First-principles data

[GGA-PBE] Sn3S2Te (I4/mmm): average volume per atom = 27.8 Å³/atom
[r²SCAN] AlGa2BN4 (Pm): average volume per atom = 9.7 Å³/atom
[MACE-MPA-0 (machine-learned potential)] hcp Co (P6_3/mmc), uniaxially strained by -1% along [0001]: average volume per atom = 10.8 Å³/atom; vs experiment: unstrained Co (P63/mmc): volume 11.07 Å³/atom (diffraction)
[r²SCAN] Mg6CdSe3Te4 (R3m): average volume per atom = 30.6 Å³/atom
[PET-OMat-S (machine-learned potential)] BiAuSe2 (P3m1), pressurized to 4 GPa: average volume per atom = 27.1 Å³/atom
[GGA-PBE] C54 TiSi2, uniaxially strained by -1% along [001]: average volume per atom = 14.1 Å³/atom; vs experiment: unstrained TiSi2 (Fddd): volume 14.14 Å³/atom (diffraction)
[GFN1-xTB (tight binding)] SC16 AlAs: average volume per atom = 19.4 Å³/atom; vs experiment: AlAs (F-43m): volume 22.67 Å³/atom (diffraction)
[r²SCAN] ordered In0.5Ga0.5P0.75As0.25 (R3m), uniaxially strained by +1% along [0001]: average volume per atom = 23.7 Å³/atom
[GGA-PBE] In (R-3m): average volume per atom = 27.5 Å³/atom; vs experiment: In (I4/mmm): volume 26.14 Å³/atom (diffraction)
[GGA-PBE] NbTa2HfN4 (P3m1), ordering with P3m1 symmetry, 10% of pairs unlike: average volume per atom = 10.9 Å³/atom
[rigid-ion Morse (force field)] ordered Ge0.25Si0.75O2 (C2/m), uniaxially strained by +2% along [001]: average volume per atom = 8.7 Å³/atom
[PET-OMAD-S (machine-learned potential)] ordered Hf0.6Zr0.4N (Immm), -1% equibiaxial strain in (100): average volume per atom = 11.4 Å³/atom
[GGA-PBE] MgCd2ZnTe4 (Cm), -2% biaxial strain in the (001) plane: average volume per atom = 33.5 Å³/atom
[SCAN] cubic GeSe: average volume per atom = 22.0 Å³/atom; vs experiment: GeSe (Pnma): volume 22.91 Å³/atom (diffraction)
[r²SCAN+D3(BJ)] ReSSe (P-3m1), +2% equibiaxial strain in (0001): average volume per atom = 19.1 Å³/atom
[MACE-MPA-0 (machine-learned potential)] HfNbO4 (P-4m2), -3% uniaxial strain along [100]: average volume per atom = 11.0 Å³/atom
[rigid-ion Morse (force field)] Zn2NiO3 (P-3m1), -2% biaxial strain in the (0001) plane: average volume per atom = 8.9 Å³/atom
[rVV10] Al2B4N5P (Cm), at 0.5 GPa: average volume per atom = 12.2 Å³/atom
[PBE+U] HfCrF7 (P2_1): average volume per atom = 14.8 Å³/atom
[GGA-PBEsol] TaCu3Se4 (P-43m): average volume per atom = 22.0 Å³/atom
[PBE+D3(BJ)] SnSSe (C2/m), uniaxially strained by +2% along [010]: average volume per atom = 24.3 Å³/atom
[GGA-PBE] ZrTiPd2Sn2 (P-4m2): average volume per atom = 20.9 Å³/atom
[r²SCAN] GaIn2BiO6 (R3): average volume per atom = 12.8 Å³/atom
[MACE-MPA-0 (machine-learned potential)] Nb3CN2 (Pmmm): average volume per atom = 11.1 Å³/atom
[r²SCAN] Sc2YN3 (Immm): average volume per atom = 12.6 Å³/atom
[GGA-PBEsol] ordered Cs0.5Rb0.5SnI3 (P4/mmm): average volume per atom = 46.6 Å³/atom
[r²SCAN] η-Sn4Au (Ccce): average volume per atom = 25.3 Å³/atom; vs experiment: Sn4Au (Aea2): volume 24.84 Å³/atom (diffraction)
[GGA-PBE] MgBaS2 (R-3m): average volume per atom = 25.0 Å³/atom
[GGA-PBEsol] Sn2Ge3Si7 (P3m1): average volume per atom = 22.9 Å³/atom
[GGA-PBE] cubic SrVO3 (Pm-3m), spins alternating (111) planes: average volume per atom = 11.5 Å³/atom; vs experiment: SrVO3 (Pm-3m): volume 11.33 Å³/atom (diffraction)
[LAK] ordered In0.5Al0.5N (P4/mmm): average volume per atom = 10.9 Å³/atom
[GGA-PBE] In2Mn21B6 (Fm-3m): average volume per atom = 10.6 Å³/atom